First-principles data

Formula; Space group; System; Method; Remark; Result; lab value
LaAgSi; I4₁md, #109; +1.2% biaxial strain in the (001) plane; DFT-r2SCAN; -; frequency of the lowest Γ-point optical mode (negative values denote imaginary frequencies) 68.15 cm-1; -
Ru2Ir2Co; Immm; -; DFT-r2SCAN; -; "electronic DOS in a window of about ±0.2 eV centered on the Fermi energy 0.989 states/eV per atom; spin polarisation in the vicinity of the Fermi level -12.04 %; highest spin magnetic moment among all atomic sites 1.736 μB"; -
Sc₂Au₃Zn; P3̄m1, #164; -; DFT-PBEsol; -; calculated VBM–CBM gap 0.00 eV; -
Sn₇Se₅Te₂; R3̄m, #166; -; DFT-r2SCAN; -; frequency of the lowest Γ-point optical mode (negative values denote imaginary frequencies) -55.34 cm-1; -
KHI₂; I4/mcm, #140; +1.5% biaxial strain in the (001) plane; PET-OMat-S (machine-learned potential); -; "total energy per atom referenced to zero strain 1.315 meV/atom; mean in-plane stress (negative in compression) 0.366 GPa"; -
Ga2Al4Sb3As3; Pmm2; -; DFT-PBEsol; -; "v_L (polycrystal) 4.854 km/s; transverse elastic wave velocity in the polycrystal 2.745 km/s; Debye temperature from elastic constants 307.6 K"; -
Ag2CdSiSeTe3; Cm; -1.2% biaxial strain in the (100) plane; DFT-r2SCAN; -; frequency of the lowest Γ-point optical mode (negative values denote imaginary frequencies) 26.57 cm-1; -
YCoAl₅; P4/mmm, #123; +2% uniaxial strain along [100]; DFT-HSE06; -; cell volume per atom 17.2 A^3/atom; -
strontium selenate; I4₁/a, #88; -; DFT-r2SCAN; -; "unit-cell parameter a 5.237 Å; lattice parameter c 12.18 Å; ρ 4.585 g/cm^3; average distance from each atom to its closest neighbor 1.806 Å; minimum distance from Se to its nearest neighbors 1.647 Å; maximum first-shell bond length around selenium 1.647 Å"; SrSeO4 (P21/c): density = 4.25 g/cm³
TiVGe; Pmmn, #59; -; DFT-PBEsol; -; "ρ 6.489 g/cm^3; average distance from each atom to its closest neighbor 2.551 Å; unit-cell parameter a 3.444 Å; length of lattice vector b 3.641 Å; lattice parameter c 6.999 Å; average distance from the V site to its 10 nearest neighbors 2.636 Å"; -
ScHfSnN; P6₃mc, #186; -; DFT-r2SCAN; -; formation energy from the elements -1.28 eV atom⁻¹; -
Cu₂InGaSe₂S₂; Fmm2, #42; -; PET-OMat-S (machine-learned potential); -; cell volume per atom 22.1 A^3/atom; -
Pt₂Cu₂AsPS₄; Cm, #8; -; PET-MAD-S 1.6 (machine-learned potential); -; "transverse elastic wave velocity in the polycrystal 2.349 km/s; Debye temperature from elastic constants 304.4 K"; -
BaIn2Se2Te2; Cccm; -; PET-MAD-S 1.6 (machine-learned potential); -; formation energy from the elements -1.11 eV atom⁻¹; -
InGa₄Sb₃P₂; Imm2, #44; -; PET-MAD-S 1.6+D3(BJ) (machine-learned potential); -; formation energy from the elements -0.26 eV atom⁻¹; -
LiLuSiCO₆; R3, #146; -; WC; -; cell volume per atom 11.1 A^3/atom; -
Ba₂ScBiO₆; R3̄, #148; -2% biaxial strain in the (0001) plane; SevenNet-0 (machine-learned potential); -; cell volume per atom 14.9 A^3/atom; -
Ti₄RhAu; P4/mmm, #123; -; r²SCAN+SOC; -; electronic DOS in a window of about ±0.2 eV centered on the Fermi energy 0.516 states/eV per atom; -
Y₂Ir₂Ga; Immm, #71; -; DFT-HSE06; -; frequency of the lowest Γ-point optical mode (negative values denote imaginary frequencies) 84.74 cm-1; -
Föppl-structure lithium peroxide; -; -; DFT (LDA); -; cell volume per atom 7.6 A^3/atom; volume = 8.37 Å³/atom (diffraction)
Al₂B₃P₄Sb; R3m, #160; -; PBEsol0+SOC; -; cell volume per atom 16.1 A^3/atom; -
ScPtZn; I4mm, #107; -; TM; -; "electronic DOS in a window of about ±0.2 eV centered on the Fermi energy 0.352 states/eV per atom; average Fermi velocity 4.819 10⁵ m/s"; -
K₄IBrCl₂F₄; Amm2, #38; -4.5% biaxial strain in the (001) plane; DFT-PBEsol; -; "total energy per atom referenced to zero strain 8.416 meV/atom; mean in-plane stress (negative in compression) -1.305 GPa"; -
NaAgHgSiSeTe₃; P1, #1; -; DFT-r2SCAN; -; calculated VBM–CBM gap 0.65 eV; -
CoPdNi₄; P2/m, #10; -; DFT-PBEsol; doubtful: it relaxed to a cell whose proportions differ from the given one's by over 8%; net magnetization 0.80 μ_B/atom; -
Pb3Sn3S4Se2; P3m1; +1% uniaxial strain along [0001]; PET-OMat-S (machine-learned potential); -; "total energy per atom referenced to zero strain 0.590 meV/atom; uniaxial normal stress (compression negative) 0.346 GPa"; -
scandium niobate; C2/m, #12; +1.6% biaxial strain in the (001) plane; MACE-MPA-0 (machine-learned potential); -; "total energy per atom referenced to zero strain 6.618 meV/atom; mean in-plane stress (negative in compression) 4.538 GPa"; -
CuAlSn₂O₆; R3, #146; -; DFT-PBEsol; -; cell volume per atom 10.9 A^3/atom; -
MgLaPtAu; R3m, #160; -; BEEF-vdW; -; formation energy from the elements -0.88 eV atom⁻¹; -
BaAuInGe₂; I4mm, #107; -; DFT-r2SCAN; -; cell volume per atom 24.7 A^3/atom; -
Al₃B₂As₅; Imm2, #44; -1.5% biaxial strain in the (100) plane; PBE0; -; calculated min. direct gap 2.175 eV; -
Lu₃AuO₆; P1̄, #2; -; HSE12; -; frequency of the lowest Γ-point optical mode (negative values denote imaginary frequencies) 92.42 cm-1; -